Computed values

Calculations on GdOBr (P4/nmm) (-1% biaxial strain in the (001) plane) with PBE+D3(BJ) yield a max. atomic spin moment ms of 6.769 μ_B, an elastic strain energy of 1.573 meV per atom and a half-trace of the in-plane stress tensor (compression negative) of -1.303 GPa.
With rev-vdW-DF2, we obtain for tetragonal Mn4SeTe3 (P4mm, no. 99) a max. atomic spin moment ms of 3.568 μ_B.
With DFT (PBE), we obtain for Na2FeO4 (Cmcm) (-1.6% biaxial strain in the (001) plane) a max. atomic spin moment ms of 1.179 μ_B, an elastic strain energy of 1.335 meV per atom and a half-trace of the in-plane stress tensor (compression negative) of -0.988 GPa.
Calculations on hcp thulium (P6_3/mmc, no. 194) (+3% equibiaxial strain in (0001)) with DFT (LDA) yield a max. atomic spin moment ms of 1.172 μ_B, an elastic strain energy of 11.08 meV per atom and a half-trace of the in-plane stress tensor (compression negative) of 2.007 GPa. As measured, unstrained Tm (hexagonal, P63/mmc) has an ordered moment of 7 μB (for Tm, neutron diffraction).
With PBE+U, we obtain for monoclinic Fe2Ag4K2O5 (P2_1/c, no. 14) a max. atomic spin moment ms of 3.680 μ_B.
With DFT (r2SCAN), we obtain for monoclinic FeKSe2 (C2/c, no. 15) a max. atomic spin moment ms of 3.178 μ_B. In the lab, it shows an ordered moment of 3 μB (for Fe, moment perpendicular to chain).
With rev-vdW-DF2, we obtain for monoclinic manganese chloride (C2/m, no. 12) (+2.4% equibiaxial strain in (001)) a max. atomic spin moment ms of 4.418 μ_B, an elastic strain energy of 5.184 meV per atom and a half-trace of the in-plane stress tensor (compression negative) of 1.687 GPa.
Calculations on Gd2O2Se (P-3m1) with hybrid DFT (HSE06) yield a max. atomic spin moment ms of 6.871 μ_B.
Calculations on wolframite nickel tungstate with DFT (r2SCAN) (remark: not the ground state) yield a max. atomic spin moment ms of 1.645 μ_B. Measurements on NiWO4 (P2/c) find an ordered moment of 2.25 μB (single crystal, for Ni, single-crystal neutron diffraction).
Calculations on CsKMn2F6 (P4/mmm) with DFT (r2SCAN) yield a max. atomic spin moment ms of 4.600 μ_B.
Calculations on rhombohedral ScFeLa2O6 (R-3, no. 148) (uniaxial strain ∥ [0001]: +1.5%) with WC yield a max. atomic spin moment ms of 3.919 μ_B.
Calculations on monoclinic Ni3SeO6 (P2_1/c, no. 14) with PBE+U yield a max. atomic spin moment ms of 1.780 μ_B.
Calculations on monoclinic CrZnY2O6 (P2_1/c, no. 14) with PBE+U yield a max. atomic spin moment ms of 2.090 μ_B.
Calculations on hexagonal In2CuGeO6 (P-6m2, no. 187) with DFT (LDA) yield a max. atomic spin moment ms of 0.591 μ_B.
With DFT (r2SCAN), we obtain for orthorhombic Nb2Mn2BaO9 (Cmc2_1, no. 36) a max. atomic spin moment ms of 3.810 μ_B.
With hybrid DFT (HSE06), we obtain for hexagonal Ce2BeAs2Te (P-6m2, no. 187) a max. atomic spin moment ms of 0.985 μ_B.
With DFT (PBE), we obtain for FeZnSSe (Cm) a max. atomic spin moment ms of 3.016 μ_B.
Calculations on α-chromium(III) oxide (-1% equibiaxial strain in (10-10)) with DFT (r2SCAN) yield a max. atomic spin moment ms of 2.788 μ_B, an elastic strain energy of 2.539 meV per atom and a half-trace of the in-plane stress tensor (compression negative) of -3.905 GPa. When unstrained Cr2O3 (corundum, R-3c) is measured, the ordered moment is 2.76 μB (for Cr).
With DFT (r2SCAN), we obtain for a two-dimensional (2D) nanosheet of cobalt dioxide (+3.2% in-plane uniaxial strain perpendicular to the shortest lattice vector) (remark: doubtful: the cells may be in different spin or electronic states, so their differences needn't come from the stated change) a max. atomic spin moment ms of 0.953 μ_B.
Calculations on trigonal Sr2GeMnO6 (P-3m1, no. 164) with PBEsol0 (remark: not the ground state) yield a max. atomic spin moment ms of 2.609 μ_B.
With LAK, we obtain for MnP-type FeAs (Pnma) (+0.75% biaxial strain in the (100) plane) a max. atomic spin moment ms of 1.966 μ_B. Experimentally, unstrained FeAs (MnP type, Pnma) has an ordered moment of 0.51 μB (for Fe, double-helix order).
Calculations on cubic perovskite barium ruthenate with hybrid DFT (HSE06) yield a max. atomic spin moment ms of 1.128 μ_B.
With DFT (r2SCAN), we obtain for orthorhombic Co2BO3F (Pnma, no. 62) a max. atomic spin moment ms of 2.730 μ_B.
Calculations on orthorhombic Co2SrNaF7 (Imma, no. 74) with DFT (r2SCAN) yield a max. atomic spin moment ms of 2.760 μ_B.
Calculations on tetragonal Ni4MnLiO8 (I-4m2, no. 119) with DFT (r2SCAN) yield a max. atomic spin moment ms of 4.030 μ_B.
Calculations on orthorhombic Sn2PbMn2 (Cmce, no. 64) with DFT (PBE) yield a max. atomic spin moment ms of 3.300 μ_B.
Calculations on orthorhombic sodium cobalt oxide (Pmmn, no. 59) with LDA+U (remark: doubtful) yield a max. atomic spin moment ms of 1.863 μ_B.
Calculations on KNaCr2Se4 (C2/m) (spins ferromagnetic) with HSEsol yield a max. atomic spin moment ms of 3.164 μ_B.
With DFT (LDA), we obtain for cubic FeCu6GeS8 (F-43m, no. 216) (P = 5 GPa) (remark: doubtful) a max. atomic spin moment ms of 1.693 μ_B.
Calculations on Fe21Pt2C6 (Fm-3m) with DFT (PBE) yield a max. atomic spin moment ms of 2.690 μ_B.
Calculations on Na4Li2FeO4 (P42/nmc) with DFT (r2SCAN) yield a max. atomic spin moment ms of 3.600 μ_B.
Calculations on tetragonal TaFeLiO4 (P4_122, no. 91) with PBE+U yield a max. atomic spin moment ms of 3.720 μ_B.